| formula | space group | system | method | remark | result | measured |
|---|---|---|---|---|---|---|
| InGaO₃ | R3c | - | DFT-PBEsol | - | average volume per atom 11.1 Å3/atom | InGaO3 (P63/mmc): volume = 11.42 Å³/atom (diffraction) |
| Pb₂Si | Imm2 | (0 1 0) surface, film 6.9 angstroms in thickness | DFT (LDA) | doubtful: the cells may differ in a second way, such as a distortion that only some of them made, so their differences needn't come from the stated change | workfunction 3.95 eV | - |
| Sb8S6Te5Se | Pm | - | HSE06@PBE | - | computed bandgap energy 0.82 eV | - |
| MnAu₂ | I4/mmm | (0 0 1) surface, film 17.2 angstroms in thickness | DFT-PBEsol | - | near-Fermi-level density of states (DOS, window half-width ≈ 0.2 eV) 0.440 states/eV per atom; spin polarization ratio near the Fermi energy -33.10 %; maximum atom-resolved spin moment 3.908 Bohr magnetons | - |
| ordered Ba₀.₅Sr₀.₅Si₂ | C222₁ | (1 1 0) surface, film 20.0 angstroms in thickness | hybrid DFT (HSE06) | - | computed direct band gap 0.398 eV | - |
| TiVS₄ | P2/m | - | PBE+D3(BJ) | - | unit-cell parameter a 5.538 Å; lattice constant b 3.247 Å; lattice parameter c 5.633 Å; theoretical density 3.722 g/cm³; mean nearest-neighbour distance 2.363 Å; β angle of the conventional unit cell 90.03 degrees | - |
| CsLiH4SO5 | Cm | - | PBE+D3(BJ) | - | computed widest band gap in the vicinity of the Fermi level 4.450 eV; computed energy of the lowest unoccupied state relative to the highest occupied state 4.450 eV | - |
| Ti₄NbN₅ | Immm | (0 0 1) surface, film 7.5 angstroms in thickness | DFT-PBEsol | - | surface energy γ 3.01 J/m² | - |
| Hf₃CN₂ | Immm | (0 1 0) surface, film 6.9 angstroms in thickness | DFT-PBE | - | near-Fermi-level density of states (DOS, window half-width ≈ 0.2 eV) 0.252 states/eV per atom | - |
| ordered Hf₀.₅Ti₀.₅Si | Pmc2₁ | - | DFT-PBEsol | - | average volume per atom 15.7 Å3/atom | - |
| HfSnSSe₃ | P3m1 | neutral Sn on the Se site (site 2 of 3), 24 atoms per supercell | PBE+D3(BJ) | - | total spin moment per cell 0.090 Bohr magnetons; maximum atom-resolved spin moment 0.007 Bohr magnetons | - |
| SrBi2O6 | P-31m | (11-20) surface, 5.6 Å film | hybrid DFT (HSE06) | - | CBM depth below vacuum 5.80 eV | - |
| LuBa₂Cu₃O₆ | P4/mmm | neutral missing O atom (5-fold site), 48 atoms per supercell | DFT-PBEsol | - | near-Fermi-level density of states (DOS, window half-width ≈ 0.4 eV) 0.234 states/eV per atom | - |
| willemite-II Si₃N₄ | I-43d | neutral missing N atom, 28 atoms per supercell | PBE+D4 | - | computed widest band gap in the vicinity of the Fermi level 1.850 eV; computed energy of the lowest unoccupied state relative to the highest occupied state 0.000 eV | undoped Si3N4 (amorphous): band gap = 5.0 eV (approximate value) |
| ZrHf₂GeO₈ | Pmm2 | - | DFT (r2SCAN) | doubtful | formation energy from the elements -3.16 eV/atom | - |
| Sb₃GaSe₄Te₂ | - | substitutional P on the Se site (site 1 of 4) in a sheet, 1 out of 8 | DFT-PBE | doubtful | total spin moment per cell 0.328 Bohr magnetons; maximum atom-resolved spin moment 0.039 Bohr magnetons | - |